DFT results

Compound	Space group	Case	Method	Calculated band gap [eV]	expt.
GeSi3	P3m1	(11-20) surface, 7.8 Å film, hydrogen-capped	PBE0@PBE	3.0	-
1T-TiSe2	P-3m1	sheet, 5 layers	vdW-DF	0.0	TiSe2 (normal phase, 3 trilayers, P-3m1): band gap = 0.04 eV (few layers, film, 3 layers, 300 K, ARPES lineshape fitting)
InN(112̄0)	-	thickness t = 9.0 Å	DFT (r2SCAN)	0.6	bulk InN (P63mc): band gap = 0.7 eV (approximate)
corundum-type In2O3	R-3c	(0001) surface, 7.4 Å film	DFT-PBEsol	1.7	bulk In2O3 (corundum (α), R-3c): optical gap = 3.7 eV
YScInN3	I4mm	-	DFT-PBEsol	0.6	-
TiH2	-	(111) film, about 8 Å thick	DFT-PBEsol	0.0	-
alpha-quartz SiO2	P3221	(0001) surface, 5.5 Å film	PBEsol+D3(BJ)	3.4	bulk SiO2 (quartz, P3121): band gap = 9.0 eV (approximate)
Zr5CN4	I4/mmm	(110) surface, 9.2 Å film	DFT-PBE	0.0	-
TiCrN₂(110)	P4/mmm, no. 123	thickness t = 4.2 Å	DFT-PBEsol	0.0	-
WMoN2	P3m1	-	DFT-PBEsol	0.0	-
Cs2Pb2Br5Cl	I4/mmm	-	DFT-PBEsol	1.5	-
BaS	-	(110) film, ~11 Å thick, outermost Ba replaced by Sr	GLLB-SC	4.0	-